{"compound": "ilmenite NiO₃Ti", "system": "Bi atom occupying a Ti lattice site, 25% Bi", "method": "sX-LDA", "remark": "not the ground state", "calculated maximum gap around the Fermi energy [eV]": 2.207, "calculated HOMO-LUMO gap [eV]": 1.185, "M_tot per cell [Bohr magnetons]": 7, "largest local magnetic moment (spin contribution) [Bohr magnetons]": 1.807}
{"compound": "Cu2SiO3", "space_group": "Cmc21", "system": "Al substituting for Si, 1 in 6", "method": "hybrid DFT (HSE06)", "calculated maximum gap around the Fermi energy [eV]": 2.417, "calculated HOMO-LUMO gap [eV]": 0.057, "M_tot per cell [Bohr magnetons]": 1, "largest local magnetic moment (spin contribution) [Bohr magnetons]": 0.227}
{"compound": "wolframite-type O₄ScTa", "space_group": "P2/c, No. 13", "system": "Re atom occupying a Sc lattice site, 1 in 4", "method": "DFT (r2SCAN)", "calculated maximum gap around the Fermi energy [eV]": 1.991, "calculated HOMO-LUMO gap [eV]": 0.260}
{"compound": "CuKS", "space_group": "P6₃/mmc, No. 194", "method": "RS-DDH", "calculated maximum gap around the Fermi energy [eV]": 1.918, "calculated HOMO-LUMO gap [eV]": 1.918}
{"compound": "chalcopyrite AgAlS2", "space_group": "I-42d", "measured": "band gap 3.13 eV (chalcopyrite)", "method": "HISS", "calculated maximum gap around the Fermi energy [eV]": 3.772, "calculated HOMO-LUMO gap [eV]": 3.772}
{"compound": "S₂Sb₂Se", "space_group": "C2/m, No. 12", "measured": "S2Sb2Se (alloy, Pnma): band gap 1.42 eV (film, optical transmission)", "method": "r2SCAN+D3(BJ)", "calculated maximum gap around the Fermi energy [eV]": 0.893, "calculated HOMO-LUMO gap [eV]": 0.893}
{"compound": "O₆Pb₂SnTi", "space_group": "R3, No. 146", "system": "Al atom occupying a Pb lattice site (site 2 of 2), 1 in 8", "method": "r2SCAN0", "calculated maximum gap around the Fermi energy [eV]": 3.217, "calculated HOMO-LUMO gap [eV]": 1.110, "M_tot per cell [Bohr magnetons]": 1, "largest local magnetic moment (spin contribution) [Bohr magnetons]": 0.242}
{"compound": "PbS₂SeSn₂", "space_group": "P2₁, No. 4", "system": "neutral Se antisite on the S site, 24-atom cell", "method": "evGW0@PBEsol", "remark": "doubtful", "calculated maximum gap around the Fermi energy [eV]": 0.338, "calculated HOMO-LUMO gap [eV]": 0.338}